Calculated properties

Within LDA, Mg1 Pb3 S4 (space group #65) (remark: doubtful: it includes the strain energy of another functional's geometry) is found to have a formation energy per atom of -0.94 eV atom⁻¹.

Within r²SCAN, Ba1 Br1 P1 Sr1 (space group #160) is found to have a bulk modulus B of 31 GPa.

Within MEAM (force field), C1 Si7 (space group #115) (+3% [110] uniaxial strain) is found to have an energy relative to the unstrained structure of 6.562 meV per atom and a σ_uniaxial (tensile > 0) of 4.048 GPa.

Ca1 Fe1 Ge2 Ir1 (space group #119) was studied in r²SCAN, where its mean atomic volume equals 17.6 Å³ per atom.

Sr2PbSb2 (space group Cmc21) was studied in GGA-PBEsol, where its formation energy per atom equals -0.72 eV atom⁻¹.

S2 Te2 V1 W1 (space group #187) (spin polarisation off) was studied in LDA, where its density of states within about 0.4 eV of the Fermi energy equals 0.730 states/eV per atom.

Al4 As6 B1 Ga1 (space group #156) was studied in GGA-PBEsol, where its θ_D from the mean sound velocity equals 380.2 K.

Experimentally, unstrained Ni0.5Pt0.5 (alloy, Fm-3m) has a saturation moment per atom of 0.22 μB (average moment per atom). Within PBEsol+SOC, Ni1 Pt1 (space group #38) (+1% [001] uniaxial strain) is found to have a net spin moment of 0.51 μB/atom.

Within PET-OMat-S (machine-learned potential), Ga5AlN4As2 (space group Cm) is found to have a bulk modulus B of 110 GPa.

Within GGA-PBEsol, RbMoTeO6 (space group P312) is found to have a mean atomic volume of 16.9 Å³ per atom.

Within GGA-PBEsol, TiNb2Si3Ge3 (space group C2) is found to have a density of states within about 0.2 eV of the Fermi energy of 0.269 states/eV per atom.

Within SCAN, Ag1 In2 Na1 S4 (space group #121) (remark: doubtful) is found to have a directional harmonic mean hole mass ⟨1/m_h*⟩⁻¹ of 0.638 m0.